trigonal Zn2PCl (P3m1), -1.2% (0001) biaxial strain by MACE-MPA-0+D3(BJ) (machine-learned potential) => strain energy 2.973 meV/atom, average in-plane normal stress (+ tensile, − compressive) -1.812 GPa
FePTe3, freestanding sheet by DFT (LDA) => a-axis length 6.551 Å, mean nearest-neighbour (NN) spacing 2.438 Å, thickness t measured between outermost atomic centres 2.949 Å, d_min(P–first shell) 2.148 Å, longest center-to-vertex distance in the P coordination polyhedron 2.148 Å
tetragonal TiZrO4 (P-4m2) by PBE0 => calculated lowest direct band-gap energy E_dir 4.751 eV [expt.: TiZrO4 (alloy, Pbcn): band gap 3.65 eV (diffuse reflectance at room temperature)]
orthorhombic PbSi3CGe3 (Pmm2) by DFT-r2SCAN (remark: doubtful: it includes the strain energy of another functional's geometry) => formation energy 0.28 eV per atom
ZrNbTi2Si4 (Cmmm) by DFT-PBEsol => formation energy -0.56 eV per atom
rhombohedral MoSi7C8 (R3m), at 4 GPa by DFT-PBE => V/N 10.6 Å^3/atom
Ca2TiFeO6 (P4/mmm) by DFT-PBEsol => net spin moment 0.33 μB/atom
ilmenite-type ZnGeO3, at 4.5 GPa by DFT-PBEsol => a-axis length 4.961 Å, lattice parameter c 13.68 Å, ρ 6.359 g/cm^3, mean nearest-neighbour (NN) spacing 1.897 Å [expt.: ZnGeO3 (ilmenite type, high-pressure phase, R-3): a = 4.957, c = 13.86 Å]